Computed values

Compound  Symmetry  System  Method  Remark  Theoretical band gap Eg [eV]  experiment
SrBi2O4  I4/mmm  -  r²SCANh  -  1.35  -
tetragonal BaCdTe2  I4/mcm  -  HSE06 hybrid DFT  -  1.83  -
monoclinic CuNbF8  P2/c  -  HSE06 hybrid DFT  -  3.73  -
orthorhombic SbB3N3Br3  Pmn2_1  start: r²SCAN  GW (G0W0 from r²SCAN)  -  4.20  -
monoclinic Bi16MoSb15Te47I  Cm  -  HSE06 hybrid DFT  -  0.00  -
tetragonal Ag4Ga3AlTe8  P-4  -  HSE06 hybrid DFT  -  1.42  -
Y7AlSi8O28  P2  -  PBE0  -  7.24  -
monoclinic GaCr2VO6  C2/c  -  HSE06 hybrid DFT  -  2.84  -
orthorhombic KTaMoO6  Pnma  -  HSE06 hybrid DFT  -  3.98  -
hexagonal ordered Cd0.25Zn0.75O  P6_3mc  -  HSE06 hybrid DFT  -  1.98  Cd0.25Zn0.75O (alloy, P63mc): band gap = 2.46 eV (film, near-band-edge luminescence)
tetragonal Si2Te3I2  P-4  -  r²SCAN+D4  -  1.41  -
orthorhombic TlCaReO5  Cmcm  -  HSE06 hybrid DFT  -  2.80  -
monoclinic Pb2As2O7  C2  -  G0W0 with spin-orbit coupling  -  4.22  -
monoclinic NaBa4Lu3H6O6  P2_1/c  -  DD-RSH-CAM with spin-orbit coupling  -  5.25  -
tetragonal CsMg4P3  P4/mmm  -  r2SCAN meta-GGA  -  1.76  -
monoclinic PbBi2O4  C2/m  -  HSE06 hybrid DFT  -  1.63  -
tetragonal Ag4SiO4  P4_2/n  -  DD-r²SCANH with spin-orbit coupling  -  2.32  -
KNaBiS2  P-1  -  DD-r²SCANH with spin-orbit coupling  -  2.17  -
orthorhombic CsTbMo2O8  Pccm  -  HSE06 hybrid DFT  4f levels left out  4.98  -
tetragonal BaIr2B2  I4/mmm  -  r²SCAN+rVV10  -  0.00  -
Cd3Sc2Ge3O12 garnet  -  -  HSE06 hybrid DFT  -  4.18  -
monoclinic CaUZr22O24N16  Pm  -  r²SCANh  -  3.08  -
hexagonal Rb2Si4O9  P6_3/m  -  r2SCAN meta-GGA  -  5.60  -
cubic Ba2In2Te3  I2_13  -  HSE06 hybrid DFT  -  1.33  -